* FeOCl-type ClNZr: DFT (LDA) computed band gap 1.8 eV [observed: ClNZr (R-3m): band gap = 3.0 eV]
* Cd$_{3}$Mg$_{3}$S$_{5}$Se [No. 156]: HSE06@PBE computed smallest direct gap 2.074 eV
* NbSi$_{4}$Ta$_{2}$Zr [No. 47], at a pressure of 6 GPa: DFT-PBEsol volume 15 Å³ per atom
* Ge$_{3}$O$_{8}$Zr [No. 21]: DFT-HSE06 computed band gap 4.0 eV
* RhCo4Ni [P3m1], at 2 GPa: DFT-PBEsol density of states within about 0.2 eV of the Fermi level 1.265 states/eV per atom, spin polarisation near the Fermi level -44.39 %, largest spin moment on one atom 1.697 μB
* GaInO$_{4}$Zn [No. 160], ε_[0001] = -3%, uniaxial: DFT-PBEsol lattice constant a 3.353 Å, lattice constant c 25.02 Å, density 6.421 g/cm³, mean distance to the nearest neighbour 1.970 Å, shortest distance from In to its first shell of neighbours 2.184 Å, longest distance from In to its first shell of neighbours 2.196 Å [observed: GaInO4Zn (amorphous): density = 5.9 g/cm³ (film, X-ray reflectivity)]
* AuBiSr [No. 194]: SevenNet-l3i5 (machine-learned potential) volume 31 Å³ per atom [observed: volume = 28.80 Å³/atom (diffraction)]
* LaMgO$_{4}$Ti [No. 107]: TPSS computed band gap 0.0 eV
* Co2NCl [P3m1]: DFT-PBEsol volume 12 Å³ per atom
* Cl$_{8}$HfTi [No. 3]: PBE+D3(BJ) lattice constant a 6.049 Å, lattice constant b 7.310 Å, lattice constant c 6.213 Å, density 3.241 g/cm³, mean distance to the nearest neighbour 2.317 Å, β of the conventional cell 108.0 °
* FeCoNi2 [R-3m]: EAM (force field) (remark: without LO-TO splitting) top optical phonon 308 cm⁻¹
* Al3P2As [P3m1], +1.12% shear strain between [11-20] and [1-100]: HSE06@PBE computed band gap 2.0 eV
* Co$_{4}$Fe [No. 139], +2% uniaxial deformation along [100], cell otherwise fixed: DFT (LDA) computed band gap 0.0 eV
* MoNbO$_{8}$V [No. 8]: TPSS (remark: doubtful: it includes the strain energy of another functional's geometry) energy of formation -2.2 eV per atom
* B$_{4}$Ti$_{3}$V [No. 6]: AM05 density of states within about 0.2 eV of the Fermi level 0.491 states/eV per atom
* cubic Ag2O [Pn-3m]: DFT-PBEsol lattice constant a 4.715 Å, density 7.342 g/cm³, mean distance to the nearest neighbour 2.042 Å [observed: a = 4.72 Å (cuprite), density = 7.243 g/cm³ (cubic, 298 K, X-ray density)]
* Ta5NbN6 [R3], at 12 GPa: DFT-r2SCAN density of states within about 0.4 eV of the Fermi level 0.205 states/eV per atom
* wurtzite TeZn [No. 186]: DFT-PBE (remark: doubtful) mean electronic relative permittivity 8.790 [observed: TeZn (F-43m): electronic permittivity = 7.28 (300 K)]
* S$_{5}$Se$_{3}$Sn$_{4}$ [No. 156], under biaxial strain of +1% in the (0001) plane: PBE+D3(BJ) strain normal to the (0001) plane -0.866 %
* rhombohedral perovskite KNbO$_{3}$: DFT-PBE computed band gap 2.5 eV
* Li$_{3}$O$_{4}$P [No. 31], lattice fixed to that of Li$_{3}$VO$_{4}$: DFT-HSE06 computed smallest direct gap 7.503 eV [observed: unstrained Li3O4P (Pnma): optical gap = 8.37 eV (single crystal, 78 K, optical absorption edge at K = 100 cm-1)]
* BiNa$_{2}$O$_{6}$Sb [No. 146], under biaxial strain of +1% in the (0001) plane: GW (G0W0@PBE) computed smallest direct gap 3.210 eV
* K4PBr [R-3m], on the lattice of K4PCl: DFT-r2SCAN computed smallest direct gap 0.342 eV
* O$_{6}$Pb$_{2}$SnTi [No. 107]: SevenNet-0 (machine-learned potential) (remark: without LO-TO splitting) top optical phonon 747 cm⁻¹
* PtSrZn [No. 46], under biaxial strain of +1.6% in the (001) plane, other dimensions fixed: DFT (LDA) density of states within about 0.2 eV of the Fermi level 0.417 states/eV per atom
* MoO$_{9}$ReW [No. 10]: revTPSS (remark: doubtful: it includes the strain energy of another functional's geometry) energy of formation -1.7 eV per atom
* Ba$_{2}$Nb$_{2}$O$_{12}$SrZr$_{2}$ [No. 166]: HSE06@PBE computed smallest direct gap 4.060 eV
* cubic perovskite CdCsF₃ [Pm3̄m], biaxially strained by +3% in the (111) plane: DFT-PBEsol (remark: doubtful) hole mass (harmonic mean over directions) 1.055 m_e
* wurtzite GaN [P63mc], -0.75% biaxial strain in the (0001) plane: PET-OMat-S (machine-learned potential) energy relative to the unstrained cell 1.694 meV/atom, mean in-plane stress, positive in tension -3.131 GPa
* MgN$_{2}$Sn [No. 156]: DFT-PBE lowest optical phonon at the zone centre (negative if imaginary) 128.1 cm⁻¹
* S$_{4}$SnW [No. 74]: DFT-PBEsol volume 22 Å³ per atom
* GaB3N2P2 [Pmm2], at 4 GPa: optB86b-vdW mean electron mass 0.45 electron masses